Calculated properties

1. strontium orthogermanate (Ama2), -1% biaxial strain parallel to (010): r2SCAN (remark: without LO-TO splitting) top zone-centre optical mode 757 cm-1
2. Zr2SnN (R-3m): LDA density of states within about 0.2 eV of the Fermi energy 0.494 states/eV per atom, avg. Fermi velocity v_F 5.629 10⁵ m/s
3. HfIn2Al (I-4m2): PET-OMat-S (machine-learned potential) average volume per atom 20.9 Å3/atom
4. ordered In0.25Ga0.25Al0.5N (P3m1): SCAN+rVV10 average volume per atom 11.8 Å3/atom
5. Ru2IrNi2Al5 (P4mm), -1.5% uniaxial strain along [100]: rVV10 density of states within about 0.2 eV of the Fermi energy 0.428 states/eV per atom
6. silicon(IV) oxide (Pna21): r2SCAN formation energy -3.05 eV per atom [experiment: SiO2 (quartz, P3121): formation enthalpy -217.5 kcal/mol (298 K)]
7. MnCoNiIn (F-43m): HSE06 (remark: without LO-TO splitting) top zone-centre optical mode 222 cm-1
8. ScAsS2 (P1): PET-MAD-S 1.6+D3(BJ) (machine-learned potential) average volume per atom 23.3 Å3/atom
9. Zr3S3Se2Te (R3): HSE06+D3(BJ) lowest zone-center optical phonon frequency (negative if imaginary) 71.71 cm-1
10. rhombohedral dibismuth tritelluride (R-3m), under uniaxial strain of -3% in the [11-20] direction: r²SCAN+D3(BJ) average volume per atom 34.6 Å3/atom [experiment: unstrained Bi2Te3 (R-3m): volume 33.95 Å³/atom (diffraction)]
11. Mg2Al2S2Se3 (P-3m1), under uniaxial strain of -1.5% in the [1-100] direction: rVV10 average volume per atom 22.5 Å3/atom
12. Ti2Cu (I4/mmm): PBEsol average volume per atom 14.8 Å3/atom